Calculations on the (100) surface of BiTlSSe (C2/m) (d_slab = 22.6 Å) with SevenNet-l3i5 (machine-learned potential) yield a surface formation energy of 0.1 J m⁻².

Calculations on the (010) surface of PtZrSi₂ (Pmc2₁) (d_slab = 6.9 Å) with r²SCAN (remark: doubtful: it includes the strain energy of another functional's geometry) yield a surface formation energy of 2.4 J m⁻².

Calculations on the (001) surface of pyrite-type AuSb₂ (d_slab = 10.0 Å) with PBEsol yield a work function φ of 4.3 eV.

Calculations on the (112̄0) surface of MnCdTe₂ (P3̄m1) (d_slab = 6.4 Å) with PBE yield an average nearest-neighbor distance of 2.750 Å, a slab thickness between the outermost nuclei of 4.838 Å and a minimum nearest-neighbour distance of 2.717 Å.

With r²SCAN, we obtain for a neutral Li vacancy (next to 4 In and 4 Li) in InAgLi₂ (F4̄3m) (32-site supercell, all Δμ = 0 relative to the elemental phases) a formation energy E_f of 1.0 eV.

Calculations on Al₃GaN₄ (P3m1) with HSE06@PBE yield a calculated energy gap of 4.7 eV. Experiment gives Al0.75Ga0.25N (alloy, wurtzite, P63mc) a band gap of 5.25 eV (film, 300 K, deep-UV photoluminescence).

With PBEsol, we obtain for K3TeH (Pm-3m) an a-axis lattice constant of 5.264 Å, a mass per unit volume of 2.800 g/cc, an average nearest-neighbor distance of 2.850 Å and a mean nearest-neighbour (NN) distance of potassium for a coordination number of 2 of 2.632 Å. In experiments on it, a = 5.359 Å (powder X-ray diffraction).

With r²SCAN, we obtain for a neutral native S interstitial in ZnS (Cm) (30-atom host supercell) a calculated largest spacing between adjacent energy levels near the Fermi level of 1.900 eV and a calculated ε(lowest unoccupied) − ε(highest occupied) of 1.900 eV. In experiments on undoped ZnS (phase not stated), the band gap is 3.54 eV (300 K, direct).

With PBE, we obtain for the (100) surface of AgAu₅ (C2/m) (d_slab = 7.2 Å) a surface formation energy of 0.7 J m⁻².

With r2SCAN+rVV10, we obtain for a neutral Sb vacancy (site 1 of 2) in SbNiO₃ (R3) (40-atom host supercell) (remark: doubtful) a total spin moment per cell of 0.098 Bohr magnetons and a largest on-site spin moment of 1.633 Bohr magnetons.

With SCAN, we obtain for a sheet of Zr3TiS8 (remark: doubtful: it includes the strain energy of another functional's geometry) a heat of formation of -1.7 eV atom⁻¹.

Calculations on AgCu2Sn (Ama2) with PBE yield a N(E) within ~0.2 eV of E_F of 0.276 states/eV per atom.